Simulation summary

DFT-PBEsol run on In₄NP₂As [P3m1] finished: shear modulus (Hill average) = 27.90 GPa, Young's modulus (Hill average) = 73.89 GPa, elastic constant C11 = 104.9 GPa, elastic constant C12 = 52.68 GPa, elastic constant C13 = 45.52 GPa, elastic constant C33 = 135.1 GPa
DFT-PBEsol run on Ru2Al3 [I4/mmm], -1% uniaxial strain along [100] finished: calculated band gap = 0.00 eV
DFT-PBEsol run on W4Pd [Fmmm] finished: lowest optical phonon at the zone centre (negative if imaginary) = -66.89 cm⁻¹
rigid-ion Morse (force field) run on SnSi3O8 [P-4] (remark: doubtful) finished: lowest optical phonon at the zone centre (negative if imaginary) = -58.29 cm⁻¹
DFT-r2SCAN run on ordered InAs₀.₈Sb₀.₂ [R3m], -0.75% strain applied along the [112̄0] axis finished: energy relative to the unstrained cell = 0.275 meV/atom, uniaxial stress, positive in tension = -0.472 GPa
DFT-HSE06 run on Au₂ZnSiS₄ [Pmn2₁], (001) plane strained biaxially by -1.2% finished: lowest optical phonon at the zone centre (negative if imaginary) = -30.43 cm⁻¹
DD-RSH-CAM run on ordered Cs₀.₅K₀.₅NaSe [P4mm] finished: calculated band gap = 3.66 eV
DFT-r2SCAN run on VSn [P6/mmm] finished: lattice constant a = 5.436 Å, lattice constant c = 4.622 Å, density = 7.145 g/cm³, mean distance to the nearest neighbour = 2.743 Å
DFT-r2SCAN run on fcc Ir [Fm3̄m], -0.8% strain applied along the [110] axis finished: volume = 14.1 Å³/atom [experiment: unstrained Ir (Fm-3m): volume = 14.15 Å³/atom (diffraction)]
DFT-r2SCAN run on PdCoSi2 [P21] finished: density = 7.511 g/cm³, mean distance to the nearest neighbour = 2.380 Å, lattice constant a = 4.599 Å, lattice constant b = 4.619 Å, lattice constant c = 4.613 Å, β of the conventional cell = 91.97 °
CHGNet 0.3.0 (machine-learned potential) run on BN [F-43m], +2.4% uniaxial strain along [111] finished: energy relative to the unstrained cell = 6.069 meV/atom, uniaxial stress, positive in tension = 14.40 GPa
DFT-PBEsol run on SrSn₃O₄ [P6̄2c] finished: formation energy = -1.74 eV/atom